With HISS, we obtain for MnRb2I4 (I4/mmm, No. 139) an average electron effective mass of 0.62 m₀.
Calculations on Si4C3Ge (P-43m) (+1.5% biaxial strain in the (001) plane) with LDA yield an atomic volume of 12.5 A^3/atom.
With PBEsol, we obtain for HgTi (Pmma, No. 51) a magnetic moment of 0.55 μ_B/atom.
With r2SCAN, we obtain for Ba2BiTaO6 (C2/m) (+2% biaxial strain in the (100) plane) (remark: without LO-TO splitting) a highest-frequency Γ mode without LO–TO splitting of 753 1/cm.
With PBEsol+DMFT, we obtain for MgYScCo2 (I-4m2) a maximum PM-phase persistent d-shell moment of 0.243 μB, a maximum instantaneous local moment of a d shell of 1.408 μB and a quasi-particle mass in units of the bare band mass of 1.260.
Calculations on LaRu2As2 (I4/mmm) with PBEsol yield an atomic volume of 18.3 A^3/atom.
With r2SCAN, we obtain for Nb2HfC (Cmmm, No. 65) an atomic volume of 16.1 A^3/atom.
Calculations on YLaSbC2 (I4mm, No. 107) with HSE06 yield a calculated bandgap of 0.00 eV.
Calculations on Ti5Pd (Cmmm) (+3% uniaxial strain along [100], other dimensions held) with MEAM (force field) yield a σ (uniaxial, tension positive) of 5.766 GPa.
Calculations on MgZn5Se6 (Cm) with r2SCAN yield a Mg–neighbour distance averaged over the 4 closest atoms of 2.538 angstrom and a Zn–neighbour distance averaged over the 4 closest atoms of 2.462 angstrom.
With GFN1-xTB (tight binding), we obtain for ordered MoS1.2Se0.8 (Cm, No. 8) (remark: doubtful: it relaxed to a cell whose proportions differ from the given one's by over 8%) a direction-averaged hole mass m_h (harmonic mean) of 1.171 m₀.
Calculations on Cs3AuI2 (I4/mmm) (on the lattice of Rb3AuI2) with r2SCAN yield a mean nearest-neighbour distance of 3.561 angstrom and a mean distance between the cesium site and the 6 closest atoms of 3.642 angstrom.
Calculations on HfP2 (P4/nmm, No. 129) with PBEsol (remark: without LO-TO splitting) yield a highest-frequency Γ mode without LO–TO splitting of 322 1/cm.
Calculations on Sc6TeS12 (R-3, No. 148) with HSE03 yield a calculated E_g (direct) of 0.413 eV.
Calculations on Sc3C (P63/mcm, No. 193) with HSE12 yield a calculated bandgap of 0.00 eV.
With rev-vdW-DF2, we obtain for BiInO3 (Cm) an atomic volume of 16.1 A^3/atom. As measured, BiInO3 (Pna21) has a volume of 13.99 Å³/atom (diffraction).
Calculations on Ga4Cu2Fe (I4/mmm, No. 139) ((100)-plane biaxial strain: -2%) with r2SCAN yield an average DOS within approximately ±0.2 eV of the Fermi level of 0.462 states/eV per atom, a strain-induced change in total energy of 9.460 meV per atom and a direction-averaged in-plane stress σ_ip (positive for tension) of -5.643 GPa.
With PET-OMAD-S (machine-learned potential), we obtain for ordered In0.5Ga0.5P0.5Sb0.5 (Cm, No. 8) a ΔH_f of -0.16 eV per atom.
With SevenNet-l3i5 (machine-learned potential), we obtain for Pd5Ge7 (I4mm, No. 107) an arithmetic mean of the Voigt and Reuss shear moduli of 17.25 GPa, an isotropic Young's modulus in the Voigt–Reuss–Hill (VRH) scheme of 49.18 GPa, a c11 of 145.0 GPa, a c12 of 102.1 GPa, a c13 of 96.55 GPa and a c33 of 120.7 GPa.
With evGW0@r²SCAN, we obtain for ZrCoBi (F-43m) a calculated bandgap of 1.20 eV.
With r2SCAN, we obtain for Ni2Pt2Mn (C2/m, No. 12) (remark: not the ground state) an atomic volume of 13.3 A^3/atom.
With HSE06+D3(BJ), we obtain for BiAsSe (C2/m, No. 12) (at p = 1 GPa) a lowest zone-center optical phonon frequency (negative if imaginary) of -67.70 1/cm.
Calculations on Hg3ZnTe4 (Pm) (-3.6% uniaxial strain along [100]) with PBEsol yield a calculated bandgap of 0.00 eV.
With Stillinger-Weber (force field), we obtain for ordered HgS0.125Se0.875 (P3m1, No. 156) a B_0 of 54 GPa.
With RPA@r²SCAN, we obtain for ordered Ba0.5Sr0.5S0.5Te0.5 (R3m, No. 160) a ΔH_f of -2.24 eV per atom.
Calculations on CuGa3As2Se2 (P-4m2) (at 3 GPa) with OFR2 yield an atomic volume of 21.1 A^3/atom.
Calculations on ordered Mg0.75Zn0.25O (I-42m, No. 121) with r²SCAN+D3(BJ) yield a calculated bandgap of 3.43 eV.
With AM05, we obtain for AgCaAsO4 (I-4, No. 82) an average high-frequency dielectric constant of 3.037 and a polarization-averaged long-wavelength refractive index of 1.743.
Calculations on STe2 (Fmmm) with SCAN (remark: doubtful) yield an average DOS within approximately ±0.4 eV of the Fermi level of 0.458 states/eV per atom.
Calculations on half-Heusler IrTaGe ((110)-plane biaxial strain: -1%) with HISS yield a calculated bandgap of 1.85 eV. As measured, unstrained IrTaGe (cubic half-Heusler (LiAlSi-type), F-43m) has a band gap of 1.64 eV (ceramic, 300 K, UV-vis diffuse reflectance).
With r2SCAN, we obtain for NiAs-type BaO (P63/mmc, No. 194) a lattice constant a of 3.785 angstrom, a unit-cell edge length c of 6.615 angstrom, a density ρ of 6.203 g/cm3 and a mean nearest-neighbour distance of 2.741 angstrom. When BaO (rock salt, Fm-3m) is measured, the density is 5.992 g/cm³ (298 K, X-ray density).
Calculations on AlInZnSe3Te (P1, No. 1) with evGW@r²SCAN yield a calculated E_g (direct) of 2.644 eV.